Calculated properties

According to MACE-MPA-0 (machine-learned potential), orthorhombic ZrNb₃O₈ (space group C222) has a minimum optical phonon frequency ω_min at the Γ point (imaginary modes negative) of -73.76 cm^-1. According to PET-OMat-S (machine-learned potential), monoclinic Cd₄SSeTe₂ (space group Pm) (+1.5% biaxial strain in the (001) plane) has a minimum optical phonon frequency ω_min at the Γ point (imaginary modes negative) of 26.86 cm^-1. At the PET-OMat-S (machine-learned potential) level, orthorhombic PbZnSSe (space group Pmm2) shows a minimum optical phonon frequency ω_min at the Γ point (imaginary modes negative) of -99.44 cm^-1. At the MACE-MPA-0 (machine-learned potential) level, trigonal HfV₅CN₅ (space group P3m1) shows a minimum optical phonon frequency ω_min at the Γ point (imaginary modes negative) of 66.72 cm^-1. According to optB88-vdW, HfTe2 (space group P-3m1) (on the lattice of PdTe2) has a minimum optical phonon frequency ω_min at the Γ point (imaginary modes negative) of 133.8 cm^-1. According to PET-MAD-S 1.6+D3(BJ) (machine-learned potential), rhombohedral C₃Si₃N₈ (space group R3̄m) has a minimum optical phonon frequency ω_min at the Γ point (imaginary modes negative) of -532.6 cm^-1. At the GGA-PBEsol level, orthorhombic NaLaZr₂O₆ (space group Imm2) (+1% uniaxial strain along [010]) shows a minimum optical phonon frequency ω_min at the Γ point (imaginary modes negative) of -36.51 cm^-1, a mean clamped-ion dielectric constant of 4.837 and a long-wavelength index of refraction (isotropic average) of 2.199. According to GGA-PBEsol, cubic Ti₄CN₃ (space group Pm3̄m) has a minimum optical phonon frequency ω_min at the Γ point (imaginary modes negative) of 279.5 cm^-1. At the GGA-PBEsol level, Au2PdAg (space group F-43m) shows a minimum optical phonon frequency ω_min at the Γ point (imaginary modes negative) of 109.4 cm^-1. At the r²SCAN+D3(BJ) level, rhombohedral BiSbSe₃ (space group R3m) shows a minimum optical phonon frequency ω_min at the Γ point (imaginary modes negative) of 45.58 cm^-1. According to PET-MAD-S 1.6+D3(BJ) (machine-learned potential), rhombohedral ScLiF₄ (space group R3̄m) has a minimum optical phonon frequency ω_min at the Γ point (imaginary modes negative) of -76.79 cm^-1. When ScBO3 (R-3c) is measured, the refractive index is 1.872 (at 589 nm, greatest principal value, handbook value in mineralogists' notation). At the GGA-PBE level, calcite-type ScBO3 (space group R-3c) shows a minimum optical phonon frequency ω_min at the Γ point (imaginary modes negative) of 182.8 cm^-1, a mean clamped-ion dielectric constant of 3.907, a long-wavelength index of refraction (isotropic average) of 1.977 and a birefringence Δn (n_e − n_o) of -0.095. According to PET-OMAD-S (machine-learned potential), a freestanding sheet of SnSSe has a minimum optical phonon frequency ω_min at the Γ point (imaginary modes negative) of 134.8 cm^-1. At the WC level, a sheet of TiTe2 shows a minimum optical phonon frequency ω_min at the Γ point (imaginary modes negative) of 92.83 cm^-1. At the PET-OMat-S (machine-learned potential) level, monoclinic Na₂PbGeS₄ (space group C2/m) shows a minimum optical phonon frequency ω_min at the Γ point (imaginary modes negative) of -78.28 cm^-1. At the PET-MAD-S 1.6 (machine-learned potential) level, a sheet of Bi2Te2Se shows a minimum optical phonon frequency ω_min at the Γ point (imaginary modes negative) of 32.94 cm^-1. According to DFT-LDA, tetragonal ScAlN₂ (space group P4/mmm) has a minimum optical phonon frequency ω_min at the Γ point (imaginary modes negative) of 223.2 cm^-1. At the GGA-PBE level, trigonal Ga₂CS (space group P3m1) (+3% biaxial strain in the (0001) plane, other dimensions held) shows a minimum optical phonon frequency ω_min at the Γ point (imaginary modes negative) of 99.50 cm^-1. At the GGA-PBE level, orthorhombic Ba₂SrTi₃O₉ (space group Cmmm) shows a minimum optical phonon frequency ω_min at the Γ point (imaginary modes negative) of -212.8 cm^-1. At the Stillinger-Weber (force field) level, trigonal CdHgZnTe₃ (space group P3m1) (-3.6% biaxial strain in the (0001) plane, other dimensions held) shows a minimum optical phonon frequency ω_min at the Γ point (imaginary modes negative) of 37.43 cm^-1. According to PET-MAD-S 1.6 (machine-learned potential), cubic Ru₃Rh (space group Pm3̄m) (+3% biaxial strain in the (110) plane, other dimensions held) has a minimum optical phonon frequency ω_min at the Γ point (imaginary modes negative) of 42.07 cm^-1. At the GGA-PBE level, trigonal GaAlP₂ (space group P3m1) (-1.5% uniaxial strain along [11-20]) shows a minimum optical phonon frequency ω_min at the Γ point (imaginary modes negative) of 68.92 cm^-1, a mean clamped-ion dielectric constant of 9.234 and a long-wavelength index of refraction (isotropic average) of 3.039. According to MACE-MPA-0 (machine-learned potential), tetragonal Ti₂CO₂ (space group I4̄m2) (at 2 GPa) has a minimum optical phonon frequency ω_min at the Γ point (imaginary modes negative) of 143.9 cm^-1. At the PET-MAD-S 1.6 (machine-learned potential) level, monoclinic Ga₆SbPTe₄ (space group C2/m) shows a minimum optical phonon frequency ω_min at the Γ point (imaginary modes negative) of 29.30 cm^-1.